Compound & Symmetry & Functional & Remark & Result & measured \\
\hline
cubic Co & Fm3̄m & PBE & - & C12 174.4 GPa; C44 147.2 GPa; highest spin moment of any atom 1.731 μ_B; ν_H 0.293; speed of sound (longitudinal, polycrystalline) 6.293 km s⁻¹; speed of sound (shear waves, polycrystal) 3.406 km s⁻¹ & C12 160 GPa (298 K), C44 92 GPa (298 K), Poisson's ratio 0.337 (β (fcc), 298 K); Co (P63/mmc): transverse speed of sound 3.04 km/s; Co (cubic close-packed (fcc), nanocrystalline, Fm-3m): ordered moment 1.8 μB (film, 21.6 nm, for Co, 300 K, SQUID magnetometry); Co (hcp, P63/mmc): longitudinal speed of sound 5730 m/s (293 K) \\
Ni & - & LDA & - & C12 209.9 GPa; C44 155.2 GPa; highest spin moment of any atom 0.623 μ_B & C12 154.9 GPa (single crystal, 300 K), C44 123.5 GPa (single crystal, 298 K), ordered moment 0.62 μB (for Ni, neutron scattering) \\
austenite (Fe) & - & PBE & not the ground state & C12 151.8 GPa; C44 187.8 GPa; highest spin moment of any atom 1.032 μ_B; ν_H 0.228; speed of sound (longitudinal, polycrystalline) 6.822 km s⁻¹; speed of sound (shear waves, polycrystal) 4.048 km s⁻¹ & C12 122 GPa (fcc, 1428 K), C44 77 GPa (fcc, 1428 K), ordered moment 0.7 μB (γ (fcc), for Fe, approximate, metastable γ-Fe at low temperature); Fe (Im-3m): Poisson's ratio 0.293 (293 K, soft), longitudinal speed of sound 5.95 km/s (polycrystal, 295 K); Fe (cubic): transverse speed of sound 3.23 km/s (0 K) \\